Calculated properties

According to HISS, an isolated sheet of WSe<sub>2</sub> has an IP of 5.69 eV.
According to r²SCAN, a Lu<sub>Mg</sub> center in normal spinel MgAl<sub>2</sub>O<sub>4</sub> (1 out of 8) (remark: doubtful) has a M<sub>tot</sub> per cell of 0.149 μ_B and a maximum local spin moment of 0.002 μ_B.
At the r²SCAN level, a Zn<sub>Li</sub> center in LiNb<sub>3</sub>O<sub>8</sub> [P2<sub>1</sub>/m] (1 out of 4) shows a substitution energy of 2.45 eV.
At the PBEsol level, a Vac<sub>Ca</sub><sup>0</sup> center in CaLaGaSi [Amm2] (28-site supercell, all Δμ = 0 relative to the elemental phases) shows a defect formation enthalpy ΔH<sub>f</sub> of 2.68 eV.
At the PBEsol level, a Vac<sub>Fe</sub><sup>0</sup> center (next to 7 Co and 1 Fe) in Fe<sub>3</sub>Co<sub>4</sub> [R-3m] (28-site supercell) shows an average outward movement of the atoms coordinating the defect site of -0.053 angstrom and a maximum host-atom displacement of 0.134 angstrom.
At the HSE12s level, the (001) surface of CaSnF6 [Fm-3m] (8.4 Å film) shows an IP of 11.77 eV.
At the r²SCAN level, the (110) surface of MgTiAuAg [F-43m] (6.8 Å film) shows a surface energy σ of 1.33 J/m^2.
At the r²SCAN level, a Vac<sub>Pd</sub><sup>0</sup> center in Zr<sub>4</sub>CoPd [P4/mcc] (24-site supercell) shows a near-Fermi-level density of states (DOS, window half-width ≈ 0.4 eV) of 1.100 states/eV per atom.
According to r²SCAN+rVV10, a Vac<sub>Al</sub><sup>0</sup> center (site 1 of 3) in In<sub>4</sub>GaAl<sub>3</sub>P<sub>8</sub> [Pm] (32-site supercell) (remark: doubtful: the moment doesn't fit the electron count, so bands are partly filled on this k-mesh) has a M<sub>tot</sub> per cell of 1.556 μ_B and a maximum local spin moment of 0.324 μ_B.
According to HSE12s, an As<sub>Si</sub> center in Ti<sub>3</sub>SiO [Cmcm] (1 out of 6) has a near-Fermi-level density of states (DOS, window half-width ≈ 0.4 eV) of 0.307 states/eV per atom.
According to AM05, a Ni<sub>Mg</sub> center in α-Mg<sub>2</sub>C<sub>3</sub> (25% Ni-doped) has a calculated largest energy gap near the Fermi level of 0.723 eV and a calculated ε(lowest unoccupied) − ε(highest occupied) of 0.000 eV.
According to r²SCAN, NbPt2Al5 [Fmmm] has an atomic volume of 15.3 A^3/atom.
At the r²SCAN+SOC level, the (001) face of Y<sub>2</sub>SiS [I4<sub>1</sub>/amd] (11.3 Å thick layer) shows a near-Fermi-level density of states (DOS, window half-width ≈ 0.2 eV) of 0.112 states/eV per atom.
At the HSE06 level, HfTi2Fe3Ir2RhGa3 [Cm] shows an atomic volume of 13.6 A^3/atom.
At the HSE06 level, a neutral Hf vacancy in Hf4Zr2CN5 [C2/m] (36-atom cell, from the pure elements) (remark: doubtful: it includes the strain energy of another functional's geometry) shows a defect formation enthalpy ΔH<sub>f</sub> of 2.82 eV.
According to r²SCAN+SOC, the (101) face of CuAl<sub>2</sub>Se<sub>4</sub> [I-42m] (19.1 Å thick layer) (remark: doubtful: it includes the strain energy of another functional's geometry) has a surface energy σ of 0.63 J/m^2.
According to MVS, the (101) face of Ta<sub>4</sub>NbMo<sub>5</sub> [P4/mmm] (9.4 Å thick layer) has a work function of 3.86 eV.
According to r²SCAN, Fe11CoB4 [Pm] has a calculated density of 7.522 g/cc, a mean nearest-neighbour (NN) spacing of 2.095 angstrom, a lattice parameter a of 4.338 angstrom, a unit cell dimension b of 6.687 angstrom, a unit cell dimension c of 5.454 angstrom and a β (conventional cell) of 90.82 °.
At the r²SCAN level, AgAsO<sub>2</sub> [C2] shows an atomic volume of 16.6 A^3/atom.
According to r²SCAN+D3(BJ)-ATM, a Vac<sub>Ti</sub><sup>0</sup> center (14-fold site) in Ti<sub>7</sub>Al<sub>6</sub> [R-3m] (52-site supercell) has a near-Fermi-level density of states (DOS, window half-width ≈ 0.4 eV) of 0.785 states/eV per atom.
At the HSE06 level, a Sn<sub>Ga</sub> center in LaIr<sub>2</sub>Ga<sub>2</sub> [I4/mmm] (1 out of 10) shows a substitution energy of 0.57 eV.
At the optB88-vdW level, a Sb<sub>Sn</sub> center in Ni<sub>10</sub>Sn<sub>3</sub> [P6<sub>3</sub>/m] (1 out of 6) (remark: doubtful: it includes the strain energy of another functional's geometry) shows a substitution energy of 0.16 eV.
At the DD-RSH-CAM level, BaAgTeF [P4/nmm] shows a calculated largest energy gap near the Fermi level of 2.990 eV and a calculated ε(lowest unoccupied) − ε(highest occupied) of 2.990 eV.
Measurements on Cr3Si (Pm-3n) find a volume of 11.81 Å³/atom (diffraction). According to HSE06, A15 Cr<sub>3</sub>Si has an atomic volume of 11.0 A^3/atom.
At the HSE06 level, Ti<sub>2</sub>Ta [P6/mmm] shows a near-Fermi-level density of states (DOS, window half-width ≈ 0.2 eV) of 0.908 states/eV per atom and an average band velocity magnitude at E<sub>F</sub> of 3.733 10⁵ m/s.
At the r²SCAN level, LaCoPoO<sub>6</sub> [P312] shows a stiffness matrix element C33 of 180.3 GPa, a stiffness matrix element C44 of 58.13 GPa, a Poisson's ratio (Voigt–Reuss–Hill average) of 0.328, a polycrystalline longitudinal sound velocity of 5.662 km/s, a polycrystalline transverse sound velocity of 2.867 km/s and a Debye temperature Θ<sub>D</sub> from the average sound velocity of 400.6 K.
According to HSE06, an Er<sub>Gd</sub> center in orthorhombic GdScO<sub>3</sub> (1 out of 8) (remark: doubtful) has a calculated largest energy gap near the Fermi level of 5.711 eV.
At the optB88-vdW level, SrRh<sub>2</sub>Sn<sub>2</sub> [Cmme] shows a near-Fermi-level density of states (DOS, window half-width ≈ 0.4 eV) of 0.608 states/eV per atom.
According to r²SCAN, ScCo<sub>4</sub>Al<sub>8</sub> [I4/mmm] has a lattice parameter a of 8.378 angstrom and a unit cell dimension c of 5.028 angstrom.
According to r²SCAN, a neutral N vacancy (site 6 of 8) in ScInAl6N8 [P3m1] (64-atom cell) has an average outward movement of the atoms coordinating the defect site of 0.044 angstrom and a maximum host-atom displacement of 0.066 angstrom.
At the vdW-DF-cx level, Ti<sub>3</sub>GaN [R-3m] shows a near-Fermi-level density of states (DOS, window half-width ≈ 0.4 eV) of 1.043 states/eV per atom.
According to OFR2, Al<sub>4</sub>NPAs<sub>2</sub> [Pmm2] has a near-Fermi-level density of states (DOS, window half-width ≈ 0.4 eV) of 0.041 states/eV per atom.